Calculated properties

We ran revTPSS on HfTi<sub>2</sub>C<sub>3</sub> (P-3m1, trigonal) and found that its density of states N(E) averaged over approximately E<sub>F</sub> ± 0.2 eV is 0.146 states/eV per atom.
When ordered CdS<sub>0.25</sub>Te<sub>0.75</sub> (Pm, monoclinic) is calculated with PBEsol, the D<sub>calc</sub> is 6.059 g/cm³, the average nearest-neighbour interatomic distance is 2.707 Å, the length of lattice vector a is 7.167 Å, the b-axis length is 4.179 Å, the unit-cell parameter c is 7.934 Å and the β (conventional cell) is 94.55 °.
When Heusler Rh2CuSn (Fm-3m) (+3.6% biaxial strain in the (001) plane) is calculated with LDA, the volume is 14 Å³ per atom. Experiment gives unstrained Rh2CuSn (Fm-3m) a volume of 14.51 Å³/atom (diffraction).
When KLaTi<sub>2</sub>O<sub>6</sub> (P4/mmm, tetragonal) (under uniaxial strain of +3% in the [100] direction) is calculated with PET-OMat-S (machine-learned potential), the volume is 12 Å³ per atom.
When tetragonal CsO<sub>2</sub> is calculated with SevenNet-l3i5 (machine-learned potential) (remark: without LO-TO splitting), the maximum zone-center phonon frequency (no LO-TO splitting) is 1109 cm-1. Experimentally, it has a highest zone-centre phonon of 1134 cm⁻¹ (powder, 295 K, Raman).
When Ba2SrTi3O9 (P-3m1) (-3% uniaxial strain along [11-20], other dimensions held) is calculated with MACE-MPA-0 (machine-learned potential), the strain energy is 12.43 meV/atom and the stress along the uniaxial loading direction (positive for tension) is -10.68 GPa.
When Cd<sub>4</sub>Zn<sub>4</sub>S<sub>7</sub>Se (P3m1, trigonal) is calculated with PBE, the ΔH<sub>f</sub> is -0.7 eV atom⁻¹.
When BeBrCl (Pbam, orthorhombic) (under uniaxial strain of -2% in the [001] direction) is calculated with HSE06@PBE, the calculated VBM–CBM gap is 6.9 eV.